DFT results

- ordered Ti0.75Hf1.25C in P3m1, no. 156: PET-OMat-S (machine-learned potential) average volume per atom 15 Å3/atom
- CuAl in R-3m, no. 166: PBE average volume per atom 14 Å3/atom [expt.: CuAl (C2/m): volume = 14.03 Å³/atom (diffraction)]
- Sn3Hg3Ni4 in P2/m, no. 10, under biaxial strain of -1.5% in the (001) plane: PBE average volume per atom 18 Å3/atom
- Ni3Pt2Fe in P4/mmm, no. 123, under biaxial strain of -1% in the (001) plane: PET-OMat-S (machine-learned potential) average volume per atom 13 Å3/atom
- Te3MoO12 in P4/mmm, no. 123: PBEsol average volume per atom 14 Å3/atom
- MgBaLi2AsPO8 in P3, no. 143: PBEsol average volume per atom 12 Å3/atom
- CaF2-type nickel disilicide, -1.5% uniaxial deformation along [001]: PET-MAD-S 1.6 (machine-learned potential) average volume per atom 13 Å3/atom [expt.: unstrained NiSi2 (Fm-3m): volume = 13.17 Å³/atom (diffraction)]
- PdPtTe2 in P-3m1: PBEsol average volume per atom 21 Å3/atom
- cubic diamond (carbon), under biaxial strain of -0.5% in the (001) plane: SCC-DFTB (tight binding) average volume per atom 6 Å3/atom [expt.: unstrained C (Fd-3m): volume = 5.67 Å³/atom (323 K, diffraction)]
- Cd7S2Se5 in Immm, no. 71: PET-MAD-S 1.6 (machine-learned potential) average volume per atom 22 Å3/atom
- MoHfN2 in P-6m2, no. 187, under biaxial strain of +0.8% in the (10-10) plane: PBEsol average volume per atom 11 Å3/atom
- PbMnCu2S4 in I-42m, no. 121: MACE-MPA-0 (machine-learned potential) average volume per atom 21 Å3/atom
- VNb2N3 in P-3m1, no. 164, at a pressure of 6 GPa: PBEsol average volume per atom 10 Å3/atom
- Pt3PdGe2Si2 in Pm, no. 6: PBE average volume per atom 16 Å3/atom
- Ga2In2SeTe3 in Fmm2, no. 42, under biaxial strain of -1.5% in the (100) plane: PBE average volume per atom 29 Å3/atom
- Al6AsSb5 in Cm, no. 8: PET-MAD-S 1.6 (machine-learned potential) average volume per atom 28 Å3/atom